DFT results

According to r2SCAN meta-GGA, orthorhombic ZnGeN2 (Pna21) (at 300 K) has a lattice thermal conductivity of 64 W/m·K, a monoisotopic lattice thermal conductivity of 69 W/m·K, a lattice thermal conductivity at a grain size of 100 nm of 16 W/m·K, a lattice thermal diffusivity of 25 mm²/s, a volumetric heat capacity at constant volume of 2.59 MJ/(m³ K) and an anharmonic linewidth/frequency (heat-capacity-weighted, %) of 0.72.
At the r²SCAN + spin-orbit coupling level, CdZn<sub>4</sub>O<sub>5</sub> (I-4m2) (remark: The undoped crystal's own electrons and holes change the coefficient by 10 μV/K or more up to 10¹⁸ per cm³ at 600 K and up to 10¹⁹ at 900 K, and the second set's often at heavier doping and lower temperature too. Those values, of which some even have their sign reversed, hang on the gap, and on giving electrons and holes the same relaxation time. r2SCAN usually makes a gap too narrow. HSE06 gives these bands a gap of 1.88 eV) shows a Seebeck coefficient at zero doping and 600 K with 1/τ(E) ∝ DOS(E) of -538 μV/K and a Seebeck coefficient at zero doping and 900 K with 1/τ(E) ∝ DOS(E) of -339 μV/K.
At the r²SCAN+rVV10 level, MgCdSn<sub>2</sub>P<sub>4</sub> (I-4) shows an rms displacement of Mg along c at 298 K of 0.116 angstrom, an rms displacement of Mg perpendicular to c at 298 K of 0.111 angstrom, an rms displacement of Cd along c at 298 K of 0.122 angstrom, an rms displacement of Cd perpendicular to c at 298 K of 0.117 angstrom, an rms displacement of Sn along c at 298 K of 0.094 angstrom and an rms displacement of Sn perpendicular to c at 298 K of 0.097 angstrom.
According to r2SCAN meta-GGA, Na3FeS3 (P21/c) has an RMS atomic displacement (S, a axis, 298 K) of 0.143 angstrom, an rms displacement of S along the b axis at 298 K of 0.127 angstrom and an rms displacement of S along c at 298 K of 0.142 angstrom.
According to r²SCAN+rVV10, B1 CsBr (remark: without LO-TO splitting) has a highest optical phonon frequency at Γ of 81 cm-1. Experimentally, CsBr (Pm-3m) has a highest zone-centre phonon of 76.39 cm⁻¹ (measured phonon dispersion).
At the r²SCAN+rVV10 and r²SCAN level, CsSmSiS<sub>4</sub> (P2<sub>1</sub>2<sub>1</sub>2<sub>1</sub>) shows an elastic constant C<sub>11</sub> of 48.3 GPa, an elastic constant C<sub>12</sub> of 15.6 GPa, an elastic constant C<sub>13</sub> of 12.1 GPa, an elastic constant C<sub>22</sub> of 67.1 GPa, an elastic constant C<sub>23</sub> of 11.7 GPa and an elastic constant C<sub>33</sub> of 49.3 GPa.
According to HSE06 + spin-orbit coupling, electrons in Ag2TiF6 (P42/mnm) (remark: The electrons are so heavy that they may hop rather than move in bands, which the calculation assumes) has a S (600 K, doping 1e+18 cm⁻³) of -789 μV/K, a S (600 K, doping 1e+19 cm⁻³) of -591 μV/K, a S (600 K, doping 1e+20 cm⁻³) of -393 μV/K and a S (600 K, doping 1e+21 cm⁻³) of -200 μV/K.
According to r²SCAN+rVV10 and r²SCAN, Ga<sub>2</sub>AlAsSe<sub>3</sub> (Cm) has a frequency of the strongest Raman-active phonon of 119 cm-1, a % of total integrated Raman intensity in the dominant peak of 32, a Raman efficiency (strongest line) of 1900 ×10⁻⁹ per cm per sr, a Raman scattering efficiency dS/dΩ summed over all modes of 6100 ×10⁻⁹ per cm per sr and an average high-frequency dielectric constant ε<sub>∞</sub> of 7.32.
According to r2SCAN meta-GGA, NaMnP (P4/nmm) (T = 600 K) has a lattice thermal conductivity of 2.8 W/m·K, a monoisotopic lattice thermal conductivity of 2.8 W/m·K, a lattice thermal conductivity at a grain size of 100 nm of 2.2 W/m·K, a lattice thermal diffusivity of 1.3 mm²/s, a volumetric heat capacity at constant volume of 2.17 MJ/(m³ K) and an anharmonic linewidth/frequency (heat-capacity-weighted, %) of 4.3.
According to r2SCAN meta-GGA, SrCaMg2F8 (I-4) has an ion-clamped dielectric constant of 2.07, an ionic contribution to the dielectric constant of 10.7, an optical refractive index of 1.44, a n<sub>max</sub> − n<sub>min</sub> of 0.004, an optical reflectivity at photon energies below E<sub>g</sub> of 0.032 and an electronic polarizability volume of 9.98 Å³ per formula unit.
According to r²SCAN+U, MgZnFe<sub>4</sub>O<sub>8</sub> (R3m) has a calculated band gap of 1.7 eV.
According to r²SCAN+rVV10, Ba3SiS5 (Pnma) (at 600 K) has a lattice thermal conductivity of 0.66 W/m·K, a monoisotopic lattice thermal conductivity of 0.66 W/m·K, a lattice thermal conductivity at a grain size of 100 nm of 0.58 W/m·K, a lattice thermal diffusivity of 0.44 mm²/s, a volumetric heat capacity at constant volume of 1.50 MJ/(m³ K) and an anharmonic linewidth/frequency (heat-capacity-weighted, %) of 6.6.